Calculated properties

According to LDA, the strontium lanthanum fluoride SrLaF$_{5}$ in P4/mmm, No. 123 has a hole eff. mass (directional harmonic avg.) of 2.305 m_0.
At the mBEEF level, iron tribromide in R$\bar{3}$, No. 148 shows a maximum local spin moment of 3.906 Bohr magnetons. As measured, it has an ordered moment of 4.9 μB (single crystal, for Fe, 4.8 K, single-crystal neutron diffraction).
At the SG4 level, the copper zinc yttrium sulfide Cu$_{2}$ZnY$_{2}$S$_{5}$ in Cm, No. 8 shows an electron effective mass m* of 0.47 m_0.
At the r²SCAN+D3(BJ) level, C$_{6}$H$_{4}$BCl$_{3}$N$_{2}$Se in C2/m, No. 12 shows a length of lattice vector a of 15.19 Å, a lattice constant b of 7.212 Å, a unit cell dimension c of 9.993 Å, a mass density of 2.068 g/cm^3, an average nearest-neighbor distance of 1.345 Å and an interaxial angle β in the conventional cell of 118.2 deg. As measured, it has a = 15.302, b = 7.259, c = 10.037 Å (single crystal, single-crystal X-ray diffraction, on the paper's own axes).
According to r²SCAN, Ba2SbTaO6 in C2/m has a theoretical smallest valence-to-conduction band gap at the same k-point of 1.974 eV.
At the HSE06+D3(BJ) level, the zirconium molybdenum selenide ZrMoSe$_{4}$ in Cm, No. 8 (in the TiMoSe$_{4}$ lattice) shows a theoretical VBM–CBM gap of 0.00 eV.
According to r²SCAN+rVV10, GeSe in P63mc has a relative energy vs. the Pmma polymorph of 175.3 meV per atom.
According to PBEsol+SOC, the zirconium cobalt silicide ZrCo$_{2}$Si$_{2}$ in I4/mmm, No. 139 has a DOS within ~0.4 eV of E$_{F}$ of 0.576 states/eV per atom.
According to PBEsol, In2Ga2B4AsP7 in P1 (P1 order with 25% unlike pairs) has an average volume per atom of 16.6 A^3/atom.
According to r²SCAN, Ge$_{5}$Si$_{8}$C in R3m, No. 160 has a formation energy from the elements of 0.19 eV per atom.
According to PBEsol, cubic Hf3N4 in I-43d (-1.5% biaxial strain in the (110) plane) has a theoretical smallest valence-to-conduction band gap at the same k-point of 0.974 eV. In experiments on unstrained Hf3N4 (I-43d), the band gap is 1.8 eV (at an unstated temperature, by x-ray absorption and emission).
According to r²SCAN, orthorhombic RuCo2NiIrAl5 in Amm2 has an average volume per atom of 12.3 A^3/atom.